Calculated properties

A 2D form of SnSe₂ (+1.2% biaxial strain in its plane) was studied in SevenNet-l3i5 (machine-learned potential) (remark: without LO-TO splitting), where its top optical phonon equals 188 cm⁻¹.
LaAgO2 [R-3m] was studied in PET-OMAD-S (machine-learned potential) (remark: without LO-TO splitting), where its top optical phonon equals 558 cm⁻¹.
A 2D form of C (-1.6% biaxial strain in its plane) was studied in AM05 (remark: without LO-TO splitting), where its top optical phonon equals 1715 cm⁻¹.
rhombohedral Ti₂Hf₂CN₃ [R3m, no. 160] was studied in PET-OMat-S (machine-learned potential) (remark: without LO-TO splitting), where its top optical phonon equals 644 cm⁻¹.
trigonal ordered Cd₀.₅Hg₀.₅S [P3m1, no. 156] was studied in PBEsol (remark: without LO-TO splitting), where its top optical phonon equals 291 cm⁻¹.
Within PBE+D3(BJ), monoclinic ZrCl₄ [P2/c, no. 13] (remark: without LO-TO splitting) is found to have a top optical phonon of 396 cm⁻¹.
Within r2SCAN+rVV10, GaAsP2S6 [R3] (remark: without LO-TO splitting) is found to have a top optical phonon of 550 cm⁻¹.
Within r2SCAN, CsCl-type AlRh (remark: without LO-TO splitting) is found to have a top optical phonon of 291 cm⁻¹.
Within SevenNet-l3i5 (machine-learned potential), hexagonal ordered InGa₀.₅Al₀.₅Se₃ [P6̄m2, no. 187] (remark: without LO-TO splitting) is found to have a top optical phonon of 332 cm⁻¹.
body-centered tetragonal ZnO (-0.5% biaxial strain in the (001) plane) was studied in PBE (remark: without LO-TO splitting), where its top optical phonon equals 551 cm⁻¹. Experimentally, unstrained ZnO (P63mc) has a highest zone-centre phonon of 551.7 cm⁻¹ (single crystal, 10 K, inelastic neutron scattering).
Within MACE-MPA-0 (machine-learned potential), orthorhombic SnPbCsBr₅ [Fmmm, no. 69] (remark: without LO-TO splitting) is found to have a top optical phonon of 164 cm⁻¹.
A 2D form of WNbS₄ (-1.5% biaxial strain in its plane) was studied in PBE (remark: without LO-TO splitting), where its top optical phonon equals 404 cm⁻¹.
Within PET-OMat-S (machine-learned potential), TaCo4Ni3Si4 [Pm] (remark: without LO-TO splitting) is found to have a top optical phonon of 434 cm⁻¹.
Within SevenNet-0 (machine-learned potential), ThCu2H2 [P6/mmm] (remark: without LO-TO splitting) is found to have a top optical phonon of 1045 cm⁻¹.
trigonal BiCuPCl [P3m1, no. 156] was studied in LDA (remark: without LO-TO splitting), where its top optical phonon equals 292 cm⁻¹.
Within PBE+D3(BJ), trigonal ordered W₀.₅Mo₀.₅SSe [P3m1, no. 156] (+2.4% biaxial strain in the (0001) plane) (remark: without LO-TO splitting) is found to have a top optical phonon of 428 cm⁻¹.
rhombohedral CuAlInO₄ [R3m, no. 160] was studied in SevenNet-l3i5 (machine-learned potential) (remark: without LO-TO splitting), where its top optical phonon equals 641 cm⁻¹.
Within rev-vdW-DF2, Cd2GaTaBi4 [Pmm2] (remark: doubtful: the pseudopotential, basis or grid may have caused an error; without LO-TO splitting) is found to have a top optical phonon of 158 cm⁻¹.
hexagonal ordered InGa₀.₅Al₀.₅O₃ [P6̄m2, no. 187] (at 6 GPa) was studied in SevenNet-l3i5 (machine-learned potential) (remark: without LO-TO splitting), where its top optical phonon equals 705 cm⁻¹.
cubic TiBaO₃ [Pm3̄m, no. 221] (+2.25% shear strain between [110] and [001]) was studied in PBEsol (remark: without LO-TO splitting), where its top optical phonon equals 476 cm⁻¹. In experiments on unstrained TiBaO3 (P4mm), the highest zone-centre phonon is 515 cm⁻¹ (single crystal, Raman).
Within PBE, cubic PtV₆Si [Pm3̄, no. 200] (-2.25% biaxial strain in the (001) plane, other dimensions held) (remark: without LO-TO splitting) is found to have a top optical phonon of 357 cm⁻¹.
Within PBE, tetragonal ordered Ge₀.₅Sn₀.₅O₂ [P4̄m2, no. 115] (remark: without LO-TO splitting) is found to have a top optical phonon of 740 cm⁻¹.
NbMo2 [P-3m1] (+1.2% biaxial strain in the (0001) plane) was studied in PBEsol (remark: without LO-TO splitting), where its top optical phonon equals 232 cm⁻¹.
Within PET-OMAD-S (machine-learned potential), orthorhombic PbCdTi₂ [Pmmm, no. 47] (remark: without LO-TO splitting) is found to have a top optical phonon of 218 cm⁻¹.
orthorhombic Ti₂SnCaO₆ [Amm2, no. 38] was studied in PBE (remark: without LO-TO splitting), where its top optical phonon equals 807 cm⁻¹.
Within PBEsol, LaTaO4 [Pmn21] (remark: without LO-TO splitting) is found to have a top optical phonon of 923 cm⁻¹. In experiments on LaTaO4 (P21/c), the highest zone-centre phonon is 832 cm⁻¹ (polycrystal, 97.5% dense, infrared reflectivity fit).
Within PET-OMat-S (machine-learned potential), monoclinic SiVN₂F₂ [Pm, no. 6] (remark: without LO-TO splitting) is found to have a top optical phonon of 914 cm⁻¹.
CaO was studied in PBEsol (remark: without LO-TO splitting), where its top optical phonon equals 274 cm⁻¹. Experimentally, it has a highest zone-centre phonon of 311 cm⁻¹.
Within PET-MAD-S 1.6 (machine-learned potential), SnSi3C2Ge2 [Cmm2] (remark: doubtful: it relaxed to a cell whose proportions differ from the given one's by over 8%; without LO-TO splitting) is found to have a top optical phonon of 659 cm⁻¹.
tetragonal AlMo₂ [I4/mmm, no. 139] was studied in PET-OMat-S (machine-learned potential) (remark: without LO-TO splitting), where its top optical phonon equals 317 cm⁻¹.
Within GFN1-xTB (tight binding), trigonal SnSi₅ [P3m1, no. 156] (-2.4% biaxial strain in the (0001) plane) (remark: without LO-TO splitting) is found to have a top optical phonon of 475 cm⁻¹.
CuBr [Pa-3] (at 4 GPa) was studied in GFN1-xTB (tight binding) (remark: without LO-TO splitting), where its top optical phonon equals 221 cm⁻¹. When CuBr (F-43m) at ambient pressure is measured, the highest zone-centre phonon is 138 cm⁻¹ (single crystal, 80 K, Raman).